| crystal | space group | method | remark | result | experimental value |
|---|---|---|---|---|---|
| indium(II) sulfide (InS) | C2/m | MACE-MPA-0+D3(BJ) (machine-learned potential) | - | mean atomic volume 26.5 Å³/atom | InS (Pnnm): volume 23.29 Å³/atom (diffraction) |
| BSi₂As | I4̄2d | MS2 | - | theoretical minimum direct band gap 0.414 eV | - |
| Pt5Zn | C2/m | GGA-PBEsol | - | D(E) averaged from about 0.2 eV below to about 0.2 eV above EF 0.953 states/eV per atom; modulus of rigidity (Hill average) 81.00 GPa; aggregate Young's modulus Y (VRH) 220.0 GPa; ν (Hill average) 0.358; isotropic aggregate VP 4.328 km s⁻¹; shear sound speed (polycrystalline) 2.035 km s⁻¹ | - |
| CsBiS2 | R3m | r²SCAN | without LO-TO splitting | highest Γ-point phonon frequency 252 cm^-1 | - |